First-principles data

Calculations on SiH [#164] with PET-MAD-S 1.6+D3(BJ) (machine-learned potential) yield a volume per atom of 16.6 A^3/atom. Measurements on it find a volume of 17.15 Å³/atom (diffraction).